Simulation summary

PET-OMAD-S (machine-learned potential) predicts that GaAgMg$_{2}$Te$_{4}$ (#121) (uniaxially strained by +4.5% along [001]) has a min. optical phonon freq. at Γ (imag. as negative) of 44.66 cm^-1. vdW-DF gives VLi$_{3}$O$_{4}$ (#215) a ΔH$_{f}$ of -2.68 eV per atom. WC gives TaRb$_{2}$SBr$_{5}$ (#107) (remark: doubtful: it includes the strain energy of another functional's geometry) a ΔH$_{f}$ of -1.42 eV per atom. r2SCAN predicts that GaZnTiMg (#47) has a min. optical phonon freq. at Γ (imag. as negative) of 129.1 cm^-1. r2SCAN predicts that Pt$_{2}$Nb (#71) has a length of lattice vector a of 2.808 Å, a b-axis lattice constant of 3.970 Å, a unit-cell parameter c of 8.523 Å, a theoretical density of 16.88 g/cm3 and an average nearest-neighbor distance of 2.803 Å. In the lab, it shows a = 2.801, b = 3.951, c = 8.459 Å (diffraction, on the paper's own axes). PET-OMat-S (machine-learned potential) predicts that CoFeWSi (#216) (in the NbFeCoSi lattice) has a min. optical phonon freq. at Γ (imag. as negative) of 143.6 cm^-1. LDA predicts that rhombohedral Sb has a min. optical phonon freq. at Γ (imag. as negative) of 102.8 cm^-1. r2SCAN predicts that Nb3MoRu2 (Cmmm) has a largest Nb–ligand distance in the first coordination shell of 3.183 Å. r2SCAN-L predicts that SnAuCu (#216) (in the CuInSn lattice) has a N(E) within ~0.2 eV of E$_{F}$ of 0.393 states/eV per atom and an average Fermi velocity of 10.79 10⁵ m/s. HSE06+BSE predicts that SiO$_{2}$ (#155) (under an applied pressure of 10 GPa) has a binding energy of the lowest Q = 0 exciton of 1.220 eV and a 589 nm refractive index with excitonic contributions included of 1.553. Measurements on SiO2 (quartz, P3121) at ambient pressure find a refractive index of 1.55 (average index). Measurements on SiO2 (α-quartz, P3121) at ambient pressure find an exciton binding energy of 0.6 eV (single crystal, approximate, absorption edge minus first exciton peak). HSEsol predicts that GaAg$_{2}$BSe$_{4}$ (#82) has a calculated energy band gap of 1.83 eV. LDA predicts that AgAuN4Te2 (P-1) has a harmonic mean of the directional hole effective masses of 1.779 m0. r2SCAN predicts that Nb3CN2 (I4/mmm) has a ΔH$_{f}$ of -1.03 eV per atom. PBEsol gives Zr$_{2}$Hf$_{2}$O (#123) a C33 of 221.7 GPa, a C44 of 88.38 GPa, a free-carrier plasma energy averaged over all directions of 4.863 eV, a ħω_p,ab of 4.846 eV, a bare c-axis plasma frequency ω$_{p}$,c of 4.899 eV and a bulk resistivity × MFP, directional mean of 10.62 10⁻¹⁶ Ω m². PBEsol predicts that L11 CuPt has a ρ$_{ab}$ (phonon-limited, 300 K) of 2.735 μΩ-cm, a phonon resistivity ρ$_{ph}$ parallel to c at room temperature of 4.844 μΩ-cm, an electron-phonon mass enhancement parameter λ of 0.145 and a 300 K electron mean free path of 28.35 nm. HSE06 gives Pt4Ni (I4/m) a net magnetization of 0.53 Bohr magnetons per atom.